DFT results

LDA run on cubic Hg2Ge in Fm-3m finished: density of states within about 0.2 eV of the Fermi level = 0.352 states/eV per atom, mean Fermi velocity = 9.943 10⁵ m/s
LDA run on orthorhombic RuWTa in Amm2 finished: density of states within about 0.2 eV of the Fermi level = 0.842 states/eV per atom
LDA run on orthorhombic VTiMoNbSi4 in Pmm2, biaxial ε∥ = +2.4%, (010) plane finished: density of states within about 0.2 eV of the Fermi level = 0.588 states/eV per atom, energy relative to the unstrained cell = 9.711 meV/atom, mean in-plane stress, positive in tension = 4.052 GPa
GGA-PBE run on Hf3TaSe7Te in P3m1 (remark: doubtful: it includes the strain energy of another functional's geometry) finished: energy of formation = -1.14 eV/atom
PET-MAD-S 1.6 (machine-learned potential) run on WTi3O8 in P2/m, at 2.5 GPa finished: volume = 10.5 Å³/atom
GGA-PBE run on WRu in R-3m finished: density of states within about 0.2 eV of the Fermi level = 0.920 states/eV per atom, mean Fermi velocity = 5.698 10⁵ m/s
GGA-PBE run on monoclinic Al2Ga in C2/c, external pressure of 16 GPa finished: density of states within about 0.2 eV of the Fermi level = 0.345 states/eV per atom
MACE-MPA-0+D3(BJ) (machine-learned potential) run on matlockite-type bismuth(III) oxybromide, +1.5% uniaxial strain parallel to [100] (remark: without LO-TO splitting) finished: top optical phonon = 468 cm-1
GGA-PBE run on TaWSi4 in Cmmm, on the lattice of VWSi4 finished: density of states within about 0.2 eV of the Fermi level = 0.225 states/eV per atom
GGA-PBE run on zinc-blende ZnS finished: calculated smallest direct gap = 2.007 eV; vs measured: band gap 3.6 eV (sphalerite)
GGA-PBE run on orthorhombic PbSc2S4 in Pnma, biaxial ε∥ = +2.4%, (001) plane finished: calculated band gap = 1.54 eV
GGA-PBE run on Bi2Se2Te, two-dimensional structure, in-plane εxx = εyy = +2% finished: ionization energy = 6.03 eV
LDA run on MnP-type nickel monosilicide in Pnma, biaxial ε∥ = +1.6%, (001) plane finished: volume = 11.6 Å³/atom; vs measured: unstrained NiSi (Pnma): volume 12.10 Å³/atom (diffraction)
GGA-PBE run on orthorhombic HfSnO4 in Cmmm finished: static permittivity = 17.9
BLYP run on In7AlN6Sb2 in Pm finished: volume = 22.2 Å³/atom
PBE0 run on theta-aluminum(III) oxide, ε = +1% along [010], all other strain components zero finished: calculated band gap = 6.93 eV; vs measured: unstrained Al2O3 (θ, C2/m): band gap 7.4 eV
GGA-PBEsol run on rhombohedral NbLi7O6 in R3 finished: energy of formation = -2.23 eV/atom
PBEsol+U run on orthorhombic HfSiO4 (hafnium(IV) silicate) in Imm2 finished: calculated band gap = 4.91 eV; vs measured: HfSiO4 (amorphous): band gap 6.0 eV
r²SCAN run on c-boron monophosphide finished: bulk modulus = 170 GPa; vs measured: bulk modulus 174 GPa (diamond-like)
GGA-PBEsol run on Cu3Bi in Fm-3m finished: calculated band gap = 0.00 eV
AM05 run on monoclinic GeSiN2O in Cc, external pressure of 4 GPa finished: calculated band gap = 3.76 eV
r²SCAN run on tetragonal ordered Ta0.5Nb0.5Ru in P4mm, biaxial ε∥ = +1.5%, (110) plane finished: volume = 16.1 Å³/atom
GGA-PBE run on SnGe7 in Amm2 finished: energy of formation = 0.03 eV/atom
SevenNet-0 (machine-learned potential) run on trigonal NbTi2N3 in P-3m1, +2.4% (0001) biaxial strain, out-of-plane dimension fixed finished: energy relative to the unstrained cell = 21.15 meV/atom, mean in-plane stress, positive in tension = 13.66 GPa
GGA-PBEsol run on LaAgZnAs2 in P3m1, +3.6% shear strain between [1-100] and [0001] finished: lowest optical phonon at the zone centre (negative if imaginary) = 54.28 cm⁻¹
PET-OMat-S (machine-learned potential) run on hexagonal Ru3Si2 in P-6m2 (remark: without LO-TO splitting) finished: top optical phonon = 420 cm-1
GGA-PBEsol run on trigonal Hg3SSeTe in P3m1 finished: volume = 29.6 Å³/atom
LAK run on monoclinic AgS in C2/c, biaxial ε∥ = -2.4%, (001) plane finished: density of states within about 0.2 eV of the Fermi level = 0.363 states/eV per atom, mean Fermi velocity = 5.724 10⁵ m/s
GGA-PBEsol run on Sr2MnVO6 in P4/mmm finished: net moment = 0.28 μB/atom
GGA-PBE run on WSSe, sheet finished: calculated smallest direct gap = 1.697 eV
LDA run on InAl2N3 in P3m1, +2% uniaxial strain along [11-20] (remark: doubtful: it includes the strain energy of another functional's geometry) finished: energy relative to the unstrained cell = 8.265 meV/atom
GGA-PBE run on LaYAl2O6 in R32, +1.8% shear strain between [1-100] and [0001] finished: mean distance to the nearest neighbour = 2.002 Å, shortest distance from La to its first shell of neighbours = 2.405 Å, longest distance from La to its first shell of neighbours = 2.476 Å